Calculated properties

Gd5Se2O10Br3 (space group C2/m, #12), Sb dopant on a Se site, sublattice concentration 1/4; PBEsol; lattice parameter along the a axis: 12.30 Å; lattice parameter b: 5.477 Å; lattice parameter c: 10.09 Å; average nearest-neighbor distance at the 3-coordinate dopant site: 1.968 Å; volume change per atom: 0.843 %
Al2B3N5 (space group I-4m2), Si substituting for B (site 2 of 2), 6.67% Si; r2SCAN; lattice parameter along the a axis: 2.761 Å; lattice parameter c: 20.17 Å; average nearest-neighbor distance at the 4-coordinate dopant site: 1.749 Å; volume change per atom: 1.699 %
Ti7As2S2 (space group Imm2), O substituting for S, 1 in 6; r2SCAN; lattice parameter along the a axis: 3.320 Å; lattice parameter b: 12.93 Å; lattice parameter c: 7.732 Å; average nearest-neighbor distance at the 8-coordinate dopant site: 2.446 Å; volume change per atom: -1.491 %
CuMnBr6 (space group C2/m, #12), Fe dopant on a Cu site, sublattice concentration 1/4; rVV10; lattice parameter along the a axis: 6.427 Å; lattice parameter b: 10.94 Å; lattice parameter c: 6.176 Å; average nearest-neighbor distance at the 4-coordinate dopant site: 2.564 Å; volume change per atom: 0.974 %
eta-carbide-type Ti3Cu3O, Al dopant on a Cu site (12-fold site), sublattice concentration 1/12; r2SCAN; lattice parameter along the a axis: 11.18 Å; average nearest-neighbor distance at the 12-coordinate dopant site: 2.652 Å; volume change per atom: 0.695 %
hexagonal WC, Au dopant on a W site, sublattice concentration 1/18; r2SCAN; lattice parameter along the a axis: 2.925 Å; lattice parameter c: 2.837 Å; average nearest-neighbor distance at the 6-coordinate dopant site: 2.350 Å; volume change per atom: 0.899 %
NbSe2 (space group P63/mmc, #194); rVV10; lattice parameter along the a axis: 3.514 Å; lattice parameter c: 25.25 Å; vs experiment: a = 3.44, c = 25.24 Å (4H, phase reported at Nb excess x 0.05-0.17)
PrB4 (space group P4/mbm); PBEsol; lattice parameter along the a axis: 7.113 Å; lattice parameter c: 4.037 Å; calculated density: 5.990 g/cm^3; nearest-neighbor distance averaged over all atoms: 1.900 Å; shortest interatomic distance: 1.636 Å; vs experiment: a = 7.2, c = 4.11 Å (tetragonal, UB4 type, X-ray diffraction), density = 5.74 g/cm³ (tetragonal)
TaSn3SSe7 (space group Pm, #6); r²SCAN+D3(BJ); lattice parameter along the a axis: 6.167 Å; lattice parameter b: 3.716 Å; lattice parameter c: 13.38 Å
Co2ZrSi2 (space group I4/mmm, #139), Au dopant on a Co site, sublattice concentration 1/10; r2SCAN; lattice parameter along the a axis: 3.736 Å; lattice parameter c: 9.757 Å; average nearest-neighbor distance at the 4-coordinate dopant site: 2.402 Å; volume change per atom: 2.545 %
BaSi2 (space group Pnma, #62); PBEsol; lattice parameter along the a axis: 8.862 Å; lattice parameter b: 6.620 Å; lattice parameter c: 11.35 Å; vs experiment: a = 8.92, b = 6.75, c = 11.57 Å (diffraction, on the paper's own axes)
2H-TaS2, As dopant on a Ta site, sublattice concentration 1/8; r²SCAN+D3(BJ); lattice parameter along the a axis: 3.348 Å; lattice parameter c: 12.12 Å; average nearest-neighbor distance at the 6-coordinate dopant site: 2.540 Å; volume change per atom: 2.024 %